Calculated properties

HSE06+D3 run on NaCrSi2O6 [C2/c] finished: bulk modulus B0 = 137 GPa [measured: bulk modulus = 134 GPa (with a fitted pressure derivative of 2.0, by high-pressure x-ray diffraction, on a single crystal)]
LAK run on rock-salt europium(II) oxide finished: bulk modulus B0 = 113 GPa [measured: bulk modulus = 92 GPa]
optB86b-vdW run on cubic perovskite cesium lead trichloride finished: bulk modulus B0 = 25 GPa [measured: bulk modulus = 20.5 GPa (cubic perovskite, 323 K, adiabatic, from single-crystal constants, pulse ultrasonic elastic constants)]
revPBE, Reuss's bound, as under hydrostatic pressure run on AlO(OH) [Pmn21] finished: bulk modulus B0 = 126 GPa [measured: bulk modulus = 152 GPa (powder, static compression)]
HSE06+D3, Reuss's bound, as under hydrostatic pressure run on NaSi3BO8 [P-1] finished: bulk modulus B0 = 74 GPa [measured: bulk modulus = 69.8 GPa (triclinic feldspar, B ordered in T1o, single crystal, 300 K, high-pressure single-crystal X-ray diffraction)]
PBE0 run on B1 lanthanum monotelluride finished: bulk modulus B0 = 61 GPa [measured: bulk modulus = 60.6 GPa]
r2SCANh run on half-Heusler ZrCoSb [F-43m] finished: bulk modulus B0 = 152 GPa [measured: bulk modulus = 135 GPa]
RPBE run on CoSb3 [Im-3] finished: bulk modulus B0 = 78 GPa [measured: bulk modulus = 84 GPa (skutterudite)]
BEEF-vdW run on NbSe3 (niobium triselenide) [P21/m] finished: bulk modulus B0 = 24 GPa
r2SCAN+rVV10 run on monoclinic neodymium orthophosphate finished: bulk modulus B0 = 132 GPa [measured: bulk modulus = 127 GPa (polycrystal)]
RPA run on B2 cesium iodide, on the r2SCAN+rVV10 structure finished: bulk modulus B0 = 14 GPa [measured: bulk modulus = 12.8 GPa (CsCl structure, 298 K, adiabatic)]
PBEsol run on spinel-type mercuric potassium cyanide finished: bulk modulus B0 = 16 GPa
optB88-vdW run on A15 trimolybdenum silicide [Pm-3n] finished: bulk modulus B0 = 246 GPa
AM05 run on LuNi2B2C (lutetium nickel borocarbide) [I4/mmm] finished: bulk modulus B0 = 207 GPa
SCAN run on rhombohedral boron carbide [R-3m] finished: bulk modulus B0 = 238 GPa [measured: bulk modulus = 247 GPa]
PBE, Reuss's bound, as under hydrostatic pressure run on xenotime thulium orthophosphate finished: bulk modulus B0 = 137 GPa [measured: bulk modulus = 144 GPa (zircon, 300 K, high-pressure XRD)]